Computed values

compound	symmetry	system	method	remark	result	experiment
triclinic C<sub>4</sub>H<sub>20</sub>B<sub>4</sub>Br<sub>2</sub>N<sub>2</sub>O<sub>6</sub>	No. 2	at a pressure of 3 GPa	rVV10	doubtful	mean electron effective mass 8.52 electron masses	-
Rb2InBiBr6	Fm-3m	with the lattice vectors of Rb2InBiI6	DFT-PBEsol	-	calculated smallest direct gap 1.425 eV	-
Rh2CuAl	P2/m	-	DFT-r2SCAN	doubtful	mean Fermi velocity 4.357 10⁵ m/s	-
trigonal SnPt<sub>2</sub>SSe<sub>5</sub>	No. 156	-	HSE06+D3(BJ)	doubtful: it includes the strain energy of another functional's geometry	formation energy -0.45 eV per atom	-
trigonal CoAuCu<sub>3</sub>In	No. 156	-	DFT-HSE06	-	formation energy -0.08 eV per atom	-
tetragonal Rb<sub>2</sub>SBr<sub>4</sub>	No. 139	-	DFT-PBEsol	doubtful: two programs disagree under PBEsol	hole mass (harmonic mean over directions) 5.768 m_e	-
TiWCoAl6	P2	-	DFT-r2SCAN	-	density of states within about 0.2 eV of the Fermi level 0.552 states/eV per atom	-
Co2In	P63/mmc	-	DFT (LDA)	-	net magnetic moment 0.78 μB per atom	-
orthorhombic MgCdZnHgTe<sub>4</sub>	No. 25	-	DD-RSH-CAM	-	calculated band gap 1.63 eV	-
rhombohedral Pb<sub>7</sub>SSe<sub>5</sub>Te	No. 160	-	PET-OMAD-S (machine-learned potential)	-	elastic constant C44 41.73 GPa; Poisson's ratio (Hill average) 0.298; longitudinal speed of sound in a polycrystal 3.053 km/s; transverse speed of sound in a polycrystal 1.638 km/s; elastic Debye temperature 177.9 K	-
orthorhombic Cd<sub>3</sub>HgTe<sub>4</sub>	No. 42	-	DFT-r2SCAN	-	volume 35.3 Å³ per atom	-
β-cobalt metal	-	↑↑↓↓ spin order	DFT-r2SCAN	-	density of states within about 0.4 eV of the Fermi level 1.511 states/eV per atom; largest spin moment on one atom 1.668 μB	Co (cubic close-packed (fcc), nanocrystalline, Fm-3m): ordered moment = 1.8 μB (film, 21.6 nm, for Co, 300 K, SQUID magnetometry)
orthorhombic RhSbS	No. 31	-	DFT-r2SCAN	-	formation energy -0.66 eV per atom	-
BiN2F5	Immm	+3% biaxial strain in the (100) plane	PBEsol0	-	calculated band gap 5.18 eV	-
trigonal Sr<sub>2</sub>MgH<sub>6</sub>	No. 164	-	mBEEF	doubtful	mean electron effective mass 0.45 electron masses	-
monoclinic SrP<sub>2</sub>	No. 11	-	DFT-r2SCAN	-	density of states within about 0.4 eV of the Fermi level 0.199 states/eV per atom	-
rhombohedral BaSiF<sub>6</sub> (barium fluosilicate)	No. 148	-	PET-MAD-S 1.6 (machine-learned potential)	-	lowest optical phonon at the zone centre (negative if imaginary) 76.23 cm⁻¹	-
tetragonal Ca<sub>3</sub>Hf<sub>2</sub>S<sub>7</sub>	No. 139	-	PET-OMat-S (machine-learned potential)	without LO-TO splitting	highest zone-center phonon frequency 404 cm⁻¹	-
InSe (indium(II) selenide)	-	sheet, uniaxial strain ε<sub>xx</sub> = +0.8%, x ∥ shortest lattice vector	PBEsol+D3(BJ)	-	mean electron effective mass 0.18 electron masses	-
orthorhombic CaPdAl<sub>4</sub>	No. 63	-	DFT-r2SCAN	-	formation energy -0.51 eV per atom	-
tetragonal La<sub>3</sub>SnN<sub>2</sub>	No. 139	-	SCAN	-	density of states within about 0.2 eV of the Fermi level 0.515 states/eV per atom	-
tetragonal YFe<sub>2</sub>Al<sub>2</sub>	No. 139	spin polarization neglected	DFT (LDA)	doubtful: it includes the strain energy of another functional's geometry	energy relative to the ferromagnetic start 19.03 meV per Fe atom	-
monoclinic Au<sub>2</sub>MgSiS<sub>3</sub>Se	No. 8	-	WC	-	mean electron effective mass 0.43 electron masses	-
monoclinic YWAs<sub>3</sub>	No. 11	(001) in-plane biaxial strain of -1.5%, no out-of-plane cell relaxation	DFT-r2SCAN	-	reflectance at 589 nm 38.48 %; refractive index at 589 nm 2.705; extinction coefficient at 589 nm 1.965; refractive index at 193 nm 1.523; extinction coefficient at 193 nm 1.653	-